First-principles data

trigonal indium gold phosphide (In$_{2}$AuP$_{3}$) (space group P3m1) | PET-OMAD-S (machine-learned potential) | elastic constant C$_{44}$ 9.08 GPa
tetragonal nickel thallium sulfide (Ni$_{2}$TlS$_{2}$) (space group I4/mmm) | DFT-PBEsol | mean atomic volume 17.3 Å³/atom [observed: volume 18.36 Å³/atom (diffraction)]
monoclinic vanadium selenide (V$_{3}$Se$_{4}$) (space group C2/m), FM state | DFT-PBE | DOS within ~0.4 eV of E$_{F}$ 0.596 states/eV per atom | spin polarization ratio near the Fermi energy 16.99 % | maximum site-projected spin moment 1.616 μB
hexagonal molybdenum rhenium sulfide (MoReS$_{4}$) (space group P$\bar{6}$m2) | vdW-DF-cx | DOS within ~0.2 eV of E$_{F}$ 0.570 states/eV per atom
hexagonal tantalum tungsten molybdenum sulfide (TaW$_{2}$MoS$_{8}$) (space group P$\bar{6}$m2) | DFT-r2SCAN (remark: doubtful) | DOS within ~0.4 eV of E$_{F}$ 0.170 states/eV per atom
monoclinic Bi$_{2}$Sb$_{2}$Se$_{3}$Te$_{3}$ (space group Pm), (001) in-plane biaxial strain of -1.5% | DFT-HSE06 | calculated direct gap E$_{g}$,dir 0.523 eV
hexagonal Ni$_{2}$PI (space group P$\bar{6}$m2) | PBE+D2 | mean atomic volume 16.5 Å³/atom
trigonal scandium copper gallium oxide (ScCu$_{2}$GaO$_{4}$) (space group P$\bar{3}$m1) | r2SCAN0 | calculated direct gap E$_{g}$,dir 4.767 eV